Within r2SCAN, orthorhombic MgPb₂SSe₂ (space group Imm2) is found to have a V/N of 25.6 Å³ per atom. tetragonal ZnCo₄ (space group I4/m) was studied in PBEsol, where its bulk elastic modulus equals 210 GPa. Within r2SCAN, monoclinic MoWTaTi (space group Pm) is found to have a lattice parameter a of 2.806 Å, a unit-cell parameter b of 4.530 Å, a cell length c of 5.255 Å, a density of 12.89 g/cm3, an average nearest-neighbor distance of 2.720 Å and a conventional unit cell angle β of 101.2 degrees. monoclinic SnCdSiO₅ (space group C2/c) (-2.4% uniaxial strain along [001]) was studied in MACE-MPA-0+D3(BJ) (machine-learned potential), where its strain energy equals 4.026 meV per atom and its uniaxial tensile stress (negative in compression) equals -4.411 GPa. Within SevenNet-l3i5 (machine-learned potential), tetragonal AlInMn (space group P4₂/mmc) (remark: not the ground state) is found to have a lowest zone-centre optic mode frequency (negative when imaginary) of 37.88 cm^-1. In the lab, BaSnO3 (Pm-3m) shows a band gap of 2.99 eV (cubic perovskite, single crystal, 298 K, indirect, melt-grown, undoped, optical absorption). Within DD-RSH-CAM, perovskite barium tin oxide is found to have a calculated Eg of 3.90 eV. Ca4BiTe2Br (space group I4/mmm) was studied in SCAN+rVV10, where its E_form equals -1.69 eV per atom. Within PBEsol, Y6O (space group P-31m) is found to have a bulk resistivity at room temperature of 70.1 μΩ cm. Within r2SCAN, trigonal SrBaSeSO₈ (space group P3m1) (-1% biaxial strain in the (10-10) plane) is found to have a cell length c of 7.955 Å, a density of 3.634 g/cm3, an average nearest-neighbor distance of 1.735 Å, a shortest Se–neighbor distance in the first coordination shell of 1.638 Å, a longest center-to-vertex distance in the Se coordination polyhedron of 1.642 Å and a strain component in the direction normal to (10-10) of 1.207 %. tetragonal AgCsSi₂ (space group P4₂/mmc) was studied in vdW-DF2, where its E_form equals 0.32 eV per atom. Within PBEsol, hexagonal Sr₃Ca₃As₄P₂ (space group P-62m) is found to have a calculated Eg of 0.00 eV. monoclinic Hf₂Na₂O₅ (space group C2/m) (-0.75% uniaxial strain along [100]) was studied in r2SCAN, where its calculated Eg equals 4.06 eV. Na4H2O2BrCl (space group Pm) was studied in mTASK (remark: doubtful), where its orientationally averaged effective hole mass (harmonic average) equals 1.787 m_0. Within B3LYP, rhombohedral Au₆SrF₈ (space group R-3) is found to have a calculated Eg of 1.19 eV. In the lab, CdO (Fm-3m) shows an optical gap of 2.1 eV (mostly optical values, may exceed electronic gap). B2 cadmium(II) oxide was studied in revTPSS, where its calculated Eg equals 0.00 eV. Within HSE06, monoclinic CrV₃Zr₄Ge₄ (space group C2/m) (at 10 GPa) is found to have a calculated Eg of 0.00 eV. Within r2SCAN, tetragonal Rh₃TiHf₂ (space group P4/mmm) is found to have a density of 12.09 g/cm3, an average nearest-neighbor distance of 2.742 Å, a lattice parameter a of 3.096 Å, a cell length c of 10.23 Å and a ⟨d⟩ from the Hf site to its 14 NNs of 2.995 Å. Within MACE-MPA-0 (machine-learned potential), hexagonal Ag₃Ti (space group P6₃/mmc) (+1% biaxial strain in the (0001) plane) is found to have a V/N of 17.8 Å³ per atom. Mg2CoPtCu4 (space group I4/mmm) was studied in MS2 (remark: not the ground state), where its N(E) within ~0.2 eV of EF equals 0.338 states/eV per atom, its spin polarisation near the Fermi level equals -17.76 % and its maximum local spin moment equals 1.724 μ_B. orthorhombic AgScSrS₃ (space group Cmcm) was studied in MACE-MPA-0+D3(BJ) (machine-learned potential), where its V/N equals 20.6 Å³ per atom. trigonal Ba₃O₂Te (space group P-3m1) was studied in PBEsol, where its orientationally averaged effective hole mass (harmonic average) equals 0.508 m_0, its GH equals 23.80 GPa, its Hill-averaged Young's modulus equals 62.36 GPa, its c11 equals 79.46 GPa and its c12 equals 46.00 GPa. When Be3N2 (Ia-3) is measured, the band gap is 3.8 eV (film, ellipsometry). Be3N2 (space group P63/mmc) (-1.2% biaxial strain in the (0001) plane) was studied in HSE06, where its calculated lowest direct bandgap equals 6.214 eV, its strain energy equals 3.842 meV per atom and its mean biaxial stress (tension positive) equals -7.828 GPa. Within HSE06, Ba2CuNiO4 (space group C2/m) (-3% biaxial strain in the (001) plane) is found to have a magnetic moment of 0.12 μ_B/atom. tetragonal Zr₂CN (space group I4₁/amd) (on the lattice of Ti2CN) was studied in PBEsol, where its bulk resistivity at room temperature equals 6.2 μΩ cm. Within LDA, cubic magnesium orthosilicate (Mg₂SiO₄) (space group Fd-3m) (+1.5% uniaxial strain along [111]) is found to have a strain energy of 1.917 meV per atom and a uniaxial tensile stress (negative in compression) of 4.917 GPa. Within PET-MAD-S 1.6 (machine-learned potential), cubic AlOsMoLi (space group F-43m) is found to have an E_form of -0.28 eV per atom. tetragonal strontium dicarbide (SrC₂) (space group P4₂/mnm) was studied in LDA, where its calculated lowest direct bandgap equals 2.376 eV. tetragonal InAgGeO₄ (space group I-4) was studied in MACE-MPA-0 (machine-learned potential) (remark: without LO-TO splitting), where its highest-frequency Γ mode without LO–TO splitting equals 727 cm^-1. rhombohedral ordered Si₀.₃Ge₀.₇ (space group R3m) (-1% biaxial strain in the (0001) plane) was studied in r2SCAN, where its strain component in the direction normal to (0001) equals 0.356 %. Within r2SCAN50, trigonal PbGe₂SeTe₂ (space group P3m1) (remark: doubtful: the k-mesh, or the interpolation on it, may be too coarse) is found to have a calculated Eg of 2.20 eV. Within r2SCAN+SOC, K2TlCl3 (space group Immm) is found to have an E_form of -1.85 eV per atom. Within vdW-DF2, Sr3PbO4 (space group Amm2) is found to have a V/N of 18.6 Å³ per atom.